DFT results

formula; space group; case; functional; remark; result; experiment
Ba2SrLa3N3O3; No. 8; -; PBEsol; doubtful: it relaxed to a cell whose proportions differ from the given one's by over 8%; volume 18.8 Å^3/atom; -
Nb4Pt; No. 69; -; PBEsol; -; bulk modulus K 203 GPa; -
CoGaF6; R-3; -; CHGNet 0.3.0 (machine-learned potential); -; volume 12.4 Å^3/atom; -
TiMoSi; No. 189; -; r2SCAN; -; volume 15.0 Å^3/atom; -
Mg3BeSTe3; No. 160; -; r2SCAN; -; static dielectric constant ε_0 7.9; -
ZrIr2; No. 65; lattice fixed to that of TiIr2; MACE-MPA-0 (machine-learned potential); without LO-TO splitting; highest-frequency Γ mode without LO–TO splitting 282 cm-1; -
NbVS3Te; No. 156; -; optB88-vdW; -; net magnetic moment μ 0.13 μ_B/atom; -
Ca2Pt3Ag; No. 166; lattice fixed to that of Ca2Pt3Cu; r2SCAN+SOC; -; electronic density of states near the Fermi level (within about 0.2 eV) 0.550 states/eV per atom; -
SrZrAs2O8; No. 12; -; r2SCAN+D3(BJ)-ATM; doubtful; electron effective mass m* 1.00 m0; -
wurtzite GaAs; P63mc; -1% biaxial strain in the (11-20) plane; bond-order (force field); -; "E_strain 2.091 meV atom⁻¹; mean in-plane stress (negative in compression) -1.482 GPa"; -
SrCa3Ge4; Cm; -; PET-OMAD-S (machine-learned potential); -; volume 25.0 Å^3/atom; -
zinc-blende BP; -; -1.2% (111) biaxial strain; PET-MAD-S 1.6 (machine-learned potential); -; volume 11.5 Å^3/atom; unstrained BP (F-43m): volume = 11.68 Å³/atom (diffraction)
CdHg3Se4; No. 160; P = 0.5 GPa; PET-MAD-S 1.6 (machine-learned potential); without LO-TO splitting; highest-frequency Γ mode without LO–TO splitting 185 cm-1; -
Na2SrPbI6; No. 146; -; r2SCAN; -; "theoretical density 4.351 g/cm³; average nearest-neighbour interatomic distance 3.195 angstrom; unit-cell parameter a 8.108 angstrom; lattice constant c 22.17 angstrom; Pb-site bond length averaged over the 6 nearest neighbours 3.253 angstrom"; -
AlB3PNAs2; No. 8; -; PET-MAD-S 1.6 (machine-learned potential); -; ΔE_f 0.00 eV atom⁻¹; -
TiMoGe2Si2; No. 38; -; LDA; -; electronic density of states near the Fermi level (within about 0.2 eV) 0.429 states/eV per atom; -
TaCu3Zn2; No. 123; -; HISS; -; calculated band gap E_g 0.00 eV; -
Be3ZnSe4; No. 215; -; PBEsol; -; "theoretical density 4.638 g/cm³; average nearest-neighbour interatomic distance 2.265 angstrom; unit-cell parameter a 5.268 angstrom; mean interatomic distance between zinc and its 4 nearest neighbouring atoms 2.391 angstrom; mean interatomic distance between beryllium and its 4 nearest neighbouring atoms 2.247 angstrom"; -
K2NiCl4; No. 123; -; r2SCAN; doubtful; electron effective mass m* 1.49 m0; -
YNiP; No. 194; -; r2SCAN; -; wavenumber of the lowest-lying optical phonon at the Brillouin zone centre (negative if imaginary) 124.5 cm-1; -
Co5NiPt3; No. 157; -; PBEsol+DMFT; -; "largest persistent d-electron local moment in the paramagnet 1.214 μ_B; largest instantaneous d-shell moment m_inst 1.768 μ_B; m*/m_band 2.828"; -
NaScAg2Cl6; No. 146; +1.5% (0001) biaxial strain; rev-vdW-DF2; -; calculated minimum direct band gap 2.772 eV; -
PF5; No. 194; P = 1 GPa; revM11; -; calculated band gap E_g 15.84 eV; -
CaMg2Zn3; No. 123; -; MACE-MPA-0 (machine-learned potential); -; "elastic stiffness constant C44 33.10 GPa; Hill-averaged Poisson ratio 0.292"; -